Pd2CuSn4 [R-3m] by r2SCAN => V/N 21 Å3/atom
Ir1 Mo4 Ni1 Pt2 [Amm2, no. 38] by PBEsol => V/N 14 Å3/atom
Ni1 Pt1 Zr2 [Pmc2₁, no. 26] by HSE03 => V/N 18 Å3/atom
B12 C2 Li1 Na1 [Pm, no. 6] by PET-MAD-S 1.6 (machine-learned potential) => V/N 8 Å3/atom
Ga1 Ni1 Yb1 [Pnma, no. 62] by PBEsol => V/N 17 Å3/atom
B1 Ga1 La3 [C2/m, no. 12] by PBEsol (remark: doubtful: a reported test of magnetic order or of stability may not show what is said of it) => V/N 25 Å3/atom
Au1 V5 [Cmmm, no. 65] by r2SCAN => V/N 14 Å3/atom
Ca1 Ru2 S6 [P3̄1m, no. 162] by PBEsol => V/N 18 Å3/atom
Hf2TaNbN2 [P4mm] by r2SCAN+SOC => V/N 14 Å3/atom
ordered Rb₂Al₀.₅In₂.₅ [I4mm, no. 107] by HSE06 => V/N 38 Å3/atom
Al2 Se3 [Imm2, no. 44] by r2SCAN => V/N 25 Å3/atom [experimental value: Al2 Se3 (Cc): volume = 24.63 Å³/atom (diffraction)]
Si1 V5 [Cmmm, no. 65] by r2SCAN+D3(BJ)-ATM => V/N 13 Å3/atom
Bi1 Ca1 O6 Sb1 [P312, no. 149] by PBEsol => V/N 14 Å3/atom
Co1 Mo1 Rh2 [I4/mmm, no. 139] by r2SCAN => V/N 13 Å3/atom
Pd1 Pt3 Se8 [R3̄, no. 148] by r2SCAN => V/N 20 Å3/atom
ScHf4Rh5 [P4/mmm] by PET-MAD-S 1.6 (machine-learned potential) => V/N 17 Å3/atom
CsCl-type RhIn [Pm3̄m, no. 221] by LAK => V/N 17 Å3/atom [experimental value: volume = 16.32 Å³/atom (diffraction)]
AlIn3O6 [Cm] by PBEsol => V/N 12 Å3/atom
Co1 O3 Te1 [Pnma, no. 62] by PBE0 (remark: not the ground state) => V/N 12 Å3/atom
Au1 C2 Na1 [P4/mmm, no. 123] by r2SCAN => V/N 18 Å3/atom
H6 Ru1 Sr2 [Fm3̄m, no. 225] by PBEsol => V/N 12 Å3/atom [experimental value: volume = 12.19 Å³/atom (diffraction)]
Br1 Cl3 I4 Zr4 [P1, no. 1] by r2SCAN+D3(BJ)-ATM => V/N 29 Å3/atom
ScV2 [I4/mmm] by SevenNet-l3i5 (machine-learned potential) => V/N 16 Å3/atom
Al1 Cu4 [P2₁/m, no. 11] by MACE-MPA-0 (machine-learned potential) => V/N 12 Å3/atom